{"formula": "TiMo", "sg": "Cmmm", "xc": "PET-OMat-S (machine-learned potential)", "atomic volume [Å³ per atom]": 15.9}
{"formula": "(112̄0) ScTaC₂ surface", "sg": "R3̄m", "case": "film 9.5 angstroms in thickness", "xc": "PET-MAD-S 1.6 (machine-learned potential)", "surface energy [J/m2]": 3.26}
{"formula": "yttrium sesquichloride", "sg": "C2/m", "xc": "PBE", "atomic volume [Å³ per atom]": 27.5}
{"formula": "SnPbC₂Si₁₂", "sg": "R3m", "xc": "SCAN", "remark": "doubtful: it includes the strain energy of another functional's geometry", "E_mix (ref. SnCSi₆ and PbCSi₆, both R3m) [meV per atom]": 0.533}
{"formula": "(112̄0) ScAlN₂ surface", "sg": "P3m1", "case": "film 10.0 angstroms in thickness", "xc": "revPBE", "remark": "doubtful: it includes the strain energy of another functional's geometry", "surface energy [J/m2]": 1.34}
{"formula": "In₃Ga₃S₂Se₄", "sg": "Cm", "xc": "rev-vdW-DF2", "atomic volume [Å³ per atom]": 26.5}
{"formula": "Mo₄SeTe₇", "sg": "P3m1", "case": "neutral Mo vacancy defect (site 4 of 4), simulation box of 36 atoms", "xc": "rev-vdW-DF2", "average nearest-neighbor outward relaxation at the defect site [Å]": -0.083, "largest displacement of a host atom [Å]": 0.098}
{"formula": "(100) VRuN surface", "sg": "I4̄m2", "case": "film 8.1 angstroms in thickness", "xc": "r2SCAN", "DOS within ~0.2 eV of E_F [states/eV per atom]": 0.665}
{"formula": "In₄AlAs₅", "sg": "Cm", "case": "neutral In vacancy defect (site 1 of 4), simulation box of 30 atoms", "xc": "SCAN", "remark": "doubtful: the moment doesn't fit the electron count, so bands are partly filled on this k-mesh", "net spin magnetic moment per cell [μB]": 1.667, "maximum local spin moment [μB]": 0.200}
{"formula": "(101̄0) CuZn surface", "sg": "R3̄m", "case": "film 6.0 angstroms in thickness", "xc": "rev-vdW-DF2", "WF [eV]": 4.65}
{"formula": "PbSi₃C₄", "sg": "Pmm2", "case": "neutral Pb vacancy defect, simulation box of 32 atoms", "xc": "HSE06", "net spin magnetic moment per cell [μB]": 1.999, "maximum local spin moment [μB]": 0.380}
{"formula": "TaMo₃Se₈", "case": "2D sheet", "xc": "r2SCAN", "a-axis lattice constant [Å]": 3.369, "b [Å]": 11.66, "geometric thickness (center to center of the outermost atoms) [Å]": 3.329}
{"formula": "ReRu3", "sg": "P63/mmc", "case": "neutral Re-on-Ru antisite, 24-atom cell", "xc": "PBEsol", "average nearest-neighbor outward relaxation at the defect site [Å]": 0.003, "largest displacement of a host atom [Å]": 0.015}
{"formula": "B1 magnesium oxide", "xc": "r2SCAN", "a-axis lattice constant [Å]": 4.195, "expt.": "a = 4.21 Å (face-centered cubic, single crystal)"}
{"formula": "(110) Ti₂TaAl₃ surface", "sg": "Pmmm", "case": "film 6.9 angstroms in thickness", "xc": "PBEsol", "DOS within ~0.2 eV of E_F [states/eV per atom]": 1.023}
{"formula": "strontium hafnate", "sg": "Imma", "case": "Ba-for-Sr substitution, 1-in-6 replacement", "xc": "PBE", "calculated widest band gap in the vicinity of the Fermi level [eV]": 3.968, "calculated electronic gap between occupied and empty levels [eV]": 3.968, "expt.": "undoped SrHfO3 (cubic perovskite, Pm-3m): band gap = 6.1 eV"}
{"formula": "In₅P₄As", "sg": "Cm", "case": "neutral Cu interstitial, 30-site supercell, all Δμ = 0 relative to the elemental phases", "xc": "PBEsol", "remark": "doubtful", "defect formation energy [eV]": 1.28}
{"formula": "bromargyrite (silver bromide)", "case": "(001) face, film 8.8 angstroms in thickness", "xc": "HSE06@PBE", "IP [eV]": 6.45, "expt.": "AgBr (Fm-3m): ionisation energy = 6 eV (photoemission threshold)"}
{"formula": "(112̄0) ZnHfSb₂ surface", "sg": "R3m", "case": "film 4.5 angstroms in thickness", "xc": "PET-OMat-S (machine-learned potential)", "surface energy [J/m2]": 0.21}
{"formula": "Ta₂N₂SeS", "sg": "P4mm", "xc": "PET-OMat-S (machine-learned potential)", "bulk elastic modulus [GPa]": 185}
{"formula": "(001) GeSi₂N₄ surface", "sg": "P2₁/m", "case": "film 13.6 angstroms in thickness", "xc": "HSE06@PBE", "electron affinity (EA) [eV]": 3.58}
{"formula": "(010) titanium dioxide surface", "sg": "Pnma", "case": "film 3.7 angstroms in thickness", "xc": "PBEsol", "IP [eV]": 7.84, "expt.": "TiO2 (anatase, I41/amd): ionisation energy = 7.3 eV (valence band maximum relative to vacuum)"}
{"formula": "Mo₂S₃Se", "sg": "C2/m", "case": "2D sheet, 1 ML", "xc": "LDA", "calculated VBM–CBM gap [eV]": 1.78, "expt.": "Mo2S3Se (alloy, P63/mmc): optical gap = 1.79 eV (1 layer, photoluminescence)"}
{"formula": "Hg4Te3Se", "sg": "P-43m", "xc": "PET-OMAD-S (machine-learned potential)", "atomic volume [Å³ per atom]": 33.2}
{"formula": "C15 HfZn₂", "xc": "r2SCAN", "a-axis lattice constant [Å]": 7.277, "expt.": "a = 7.32 Å (experimental value quoted from Drašner and Blažina)"}
{"formula": "In₄As₂NSb", "sg": "Pm", "xc": "PBE", "atomic volume [Å³ per atom]": 26.9}
{"formula": "Ta₃CN₂", "sg": "Amm2", "xc": "WC", "DOS within ~0.4 eV of E_F [states/eV per atom]": 0.252}
{"formula": "CoC₂N₂S₂", "sg": "C2/m", "case": "2D sheet, 2-layer stack", "xc": "rev-vdW-DF2", "maximum local spin moment [μB]": 0.772}
{"formula": "TiSi", "sg": "Cmmm", "xc": "PBE", "remark": "doubtful: it includes the strain energy of another functional's geometry", "formation enthalpy [eV atom⁻¹]": -0.52, "expt.": "TiSi (Pnma): formation enthalpy = -164.6 kJ/mol (298 K)"}
{"formula": "HfZrGe₂S₈", "sg": "P422", "xc": "optB88-vdW", "DOS within ~0.4 eV of E_F [states/eV per atom]": 0.084}
{"formula": "La₃Sc", "case": "thin (0001)-oriented layer, approximately 8 Å thick", "xc": "PBE", "DOS within ~0.2 eV of E_F [states/eV per atom]": 1.774}
{"formula": "tin monophosphide", "case": "thin (100)-oriented layer, thickness of about 12 Å, with substitution of the outermost Sn by In", "xc": "WC", "remark": "doubtful", "DOS within ~0.2 eV of E_F [states/eV per atom]": 0.351}